Simulation summary

Ba₂Fe₆O₁₁ (space group R3) (element: O) was studied in r2SCAN+U, where its average O binding energy at interstitial sites equals -0.49 eV atom⁻¹, its volumetric swelling on oxygen uptake equals 7.5 % and its inserted O per f.u. equals 3.
Na₂CdSe₂ (space group Pbcn) was studied in r2SCAN+rVV10, where its ρ equals 3.98 g/cm3, its signed distance to the hull of all other phases (positive above) equals 33 meV atom⁻¹ and its cohesive energy of the solid equals 2.84 eV atom⁻¹.
Lu₃H₂Te₃F (space group P-6m2) was studied in r2SCAN+rVV10, where its magnetic moment per atom equals 0.00 μB/atom.
Ba₂HfSnO₆ (space group Fm-3m) was studied in r²SCAN, where its heat of formation equals -3.08 eV atom⁻¹.
Within r²SCAN, LaPt₂Cu₃ (space group P6/mmm) is found to have a volume per atom of 16.8 Å³ per atom.
Within r²SCAN, Pt2Si (space group Fm-3m) is found to have a computed VBM–CBM gap of 0.00 eV.
Within r2SCAN+U, Cs₃Mn₂F₆ (space group I4/mmm) is found to have a computed minimum direct band gap of 1.07 eV.
Within r²SCAN, Li₂NiAs (space group P4/nmm) is found to have a magnetic moment per atom of 0.00 μB/atom.
Li₂LaCu (space group F-43m) was studied in GGA-PBEsol, where its heat of formation equals 0.12 eV atom⁻¹.
CoF₃ (space group Imma) was studied in r2SCAN+U, where its volume per atom equals 12.5 Å³ per atom. Experimentally, CoF3 (R-3c) has a volume of 12.09 Å³/atom (diffraction).
Within r²SCAN, Yb₄Ge₂O (space group I4/mmm) (remark: the magnetic order is undecided) is found to have a maximum local magnetic moment of 0.37 μB, a magnetization of 0.02 T, an unsigned degree of spin polarisation at EF of 0.0 % and an energy change from FM to the most stable non-FM ordering of -6 meV per magnetic atom.
Within r²SCAN, CaPdAs (space group P63/mmc) is found to have a magnetic moment per atom of 0.00 μB/atom.
ordered W₀.₂₅Mo₀.₇₅O₃ (space group Pm) was studied in r²SCAN, where its magnetic moment per atom equals 0.00 μB/atom.
K2ZnI4 (space group P21) was studied in r²SCAN, where its magnetic moment per atom equals 0.00 μB/atom.
Within an independent-particle absorption spectrum (r2SCAN, shifted to G0W0's gap), ZrCuSiAs-type LaZnAsO (space group P4/nmm) (gap: G0W0, wavelength: 808, thickness: 500) is found to have a computed optical absorption edge minus bandgap of 1.21 eV, a refractive index n (λ = 808 nm) of 2.99 and a Δn(808 nm) of 0.205.
NaMnF4 (space group R-3) was studied in GGA-PBE, where its heat of formation equals -2.56 eV atom⁻¹.